{"compound": "B20 manganese monosilicide", "space_group": "P213", "system": "(001) slab, 4.5 Å film", "method": "LDA", "work function [eV]": 4.6}
{"compound": "tetragonal ZrZn4P2As2", "space_group": "P4/mmm", "method": "PBE", "density of states within about 0.4 eV of the Fermi level [states/eV per atom]": 0.171}
{"compound": "monoclinic MoWS3Se", "space_group": "Cm", "system": "nanosheet, 1 layer", "method": "r2SCAN+D3(BJ)", "cleavage energy [J/m2]": 0.4}
{"compound": "Li2MgBi", "space_group": "P4/mmm", "method": "PBEsol", "remark": "doubtful: the cell and its end members may not have kept one structure", "energy of mixing from LiBi and LiMg in the P4/mmm structure [meV/atom]": -133.7}
{"compound": "orthorhombic Al2Ga3P4As", "space_group": "Imm2", "system": "neutral Ga monovacancy (next to 2 As and 2 P), 30-atom cell, from the pure elements", "method": "optB88-vdW", "remark": "doubtful: it includes the strain energy of another functional's geometry", "formation energy [eV]": 3.5}
{"compound": "trigonal CrMo3N4", "space_group": "P-3m1", "method": "PBEsol", "density of states within about 0.2 eV of the Fermi level [states/eV per atom]": 0.485, "shear modulus (Hill average) [GPa]": 233.6, "Young's modulus (Hill average) [GPa]": 581.3, "elastic constant C11 [GPa]": 647.5, "elastic constant C12 [GPa]": 217.3, "elastic constant C13 [GPa]": 221.2}
{"compound": "cubic CaLi2", "space_group": "Fd-3m", "system": "neutral H interstitial, 24-atom cell", "method": "r2SCAN+D3(BJ)", "density of states within about 0.4 eV of the Fermi level [states/eV per atom]": 0.637}
{"compound": "rhombohedral Cs6OBr4", "space_group": "R-3c", "method": "r2SCAN", "formation energy [eV/atom]": -1.9}
{"compound": "trigonal MoTaS2Se2", "space_group": "P3m1", "system": "substitutional Nb on the Ta site, 1 in 4", "method": "PBE+D3(BJ)", "lattice constant a [Å]": 3.289, "lattice constant c [Å]": 12.35, "mean distance from the doped site to its 6 nearest neighbours [Å]": 2.518, "change in volume per atom [%]": -0.120}
{"compound": "β-Ge3N4", "space_group": "P63/m", "system": "(0001) surface, 4.6 Å film", "method": "PBEsol", "electron affinity [eV]": 5.7}
{"compound": "cubic Al3ScN4", "space_group": "Pm-3m", "method": "MACE-MPA-0 (machine-learned potential)", "highest zone-centre vibration of the computed cell [cm⁻¹]": 617.8, "energy of mixing from ScN and AlN in the Fm-3m structure [meV/atom]": 188.0}
{"compound": "cubic Mg2Pt", "space_group": "Fm-3m", "system": "substitutional Sn on the Mg site, 1 in 16", "method": "PET-OMAD-S (machine-learned potential)", "substitution energy [eV]": -0.3}
{"compound": "cubic cesium zirconium iodide (Cs2ZrI6)", "space_group": "Fm-3m", "system": "(111) slab, 13.3 Å film", "method": "HSE06@PBE", "theoretical smallest direct gap [eV]": 3.101}
{"compound": "hexagonal Laves phase zirconium dialuminide", "system": "neutral Al monovacancy (site 2 of 2), 36-atom cell, Al-rich", "method": "PBEsol", "remark": "doubtful: the reference from which the result counts may be unsound", "formation energy [eV]": 2.1}
{"compound": "trigonal platinum disulfide (PtS2)", "space_group": "P-3m1", "system": "nanosheet, 3 layers", "method": "rSCAN", "ionization potential [eV]": 5.7}
{"compound": "monoclinic SnZrSSe3", "space_group": "Cm", "method": "PET-MAD-S 1.6+D3(BJ) (machine-learned potential)", "lowest optical phonon at the zone centre (negative if imaginary) [cm⁻¹]": 39.81}
{"compound": "3R-niobium disulfide", "system": "nanosheet, 5 layers", "method": "LDA", "density of states within about 0.2 eV of the Fermi level [states/eV per atom]": 0.936}
{"compound": "Li2BrCl", "space_group": "P4/mmm", "method": "PBEsol", "static dielectric constant": 22}
{"compound": "rhombohedral NbHfCN", "space_group": "R3m", "system": "(11-20) slab, 9.5 Å film", "method": "PBE", "remark": "doubtful", "density of states within about 0.2 eV of the Fermi level [states/eV per atom]": 0.272}
{"compound": "monoclinic MnSbS2Br", "space_group": "C2/m", "method": "PBEsol", "formation energy [eV/atom]": -0.5}
{"compound": "Cs2O", "space_group": "R-3m", "system": "(11-20) surface, 10.7 Å film", "method": "AM05", "ionization potential [eV]": 1.4}
{"compound": "tetragonal CdMg2PI2Cl", "space_group": "P4/mmm", "method": "PBE", "lattice constant a [Å]": 5.685, "lattice constant c [Å]": 5.847, "density [g/cm³]": 4.228, "mean distance to the nearest neighbour [Å]": 2.843, "mean distance from Cl to its 4 nearest neighbours [Å]": 2.843, "mean distance from I to its 4 nearest neighbours [Å]": 2.883}
{"compound": "tetragonal AlInP2", "space_group": "P-4m2", "system": "(100) slab, 6.0 Å film", "method": "HSE06@PBE", "theoretical smallest direct gap [eV]": 1.462, "lab value": "In0.5Al0.5P (zincblende random alloy, F-43m): smallest direct gap 2.6 eV (film, low-temperature optical absorption)"}
{"compound": "orthorhombic tridymite (SiO2)", "space_group": "C2221", "system": "(110) surface, 13.1 Å film", "method": "PBE", "ionization potential [eV]": 6.5, "lab value": "SiO2 (amorphous): ionisation energy 9.4 eV"}